Calculated properties

Zr4CN3 (space group P-1, no. 2), Cl substitutional on C, site fraction 1/4 / DFT (r2SCAN) / a-axis lattice constant: 3.296 angstrom / length of lattice vector b: 7.363 angstrom / c: 8.702 angstrom / average distance from the impurity site to the 6 nearest atoms: 2.544 angstrom / ΔV/V (per-atom volumes): 2.475 %
GdPt2Si2 (space group P4/nmm, no. 129), Co substitutional on Pt (5-fold site), x_Co = 25% / DFT (PBEsol) / a-axis lattice constant: 4.060 angstrom / c: 9.823 angstrom / average distance from the impurity site to the 5 nearest atoms: 2.267 angstrom / ΔV/V (per-atom volumes): -4.976 %
9R-barium ruthenate, Sr substitutional on Ba (site 2 of 2), site fraction 1/6 / DFT (r2SCAN) / a-axis lattice constant: 5.732 angstrom / c: 21.50 angstrom / average distance from the impurity site to the 12 nearest atoms: 2.910 angstrom / ΔV/V (per-atom volumes): -1.023 %
niobium gallium carbide MAX phase, W substitutional on Nb, site fraction 1/16 / DFT (PBEsol) / a-axis lattice constant: 3.115 angstrom / c: 13.42 angstrom / average distance from the impurity site to the 3 nearest atoms: 2.117 angstrom / ΔV/V (per-atom volumes): -0.577 %
NbOBr3 (space group P-421m) / HSE06+D3 / a-axis lattice constant: 11.87 angstrom / c: 3.909 angstrom; vs observed: a = 11.636, c = 3.953 Å (X-ray diffraction)
UNi2Al3 (space group Cmmm, no. 65), La substitutional on U, site fraction 1/6 / DFT (PBEsol) / a-axis lattice constant: 5.159 angstrom / length of lattice vector b: 8.931 angstrom / c: 4.002 angstrom / average distance from the impurity site to the 18 nearest atoms: 3.217 angstrom / ΔV/V (per-atom volumes): 1.526 %
Pt2CuAl (space group P4/mmm, no. 123), Ni substitutional on Cu, site fraction 1/8 / DFT (r2SCAN) / a-axis lattice constant: 3.952 angstrom / c: 3.514 angstrom / average distance from the impurity site to the 12 nearest atoms: 2.681 angstrom / ΔV/V (per-atom volumes): -0.215 %
PbSe2 (space group I4/mcm), Ti substituting for Pb, 1 in 8 / DFT (r2SCAN) / a-axis lattice constant: 6.390 angstrom / c: 7.678 angstrom / average distance from the impurity site to the 8 nearest atoms: 2.770 angstrom / ΔV/V (per-atom volumes): -4.243 %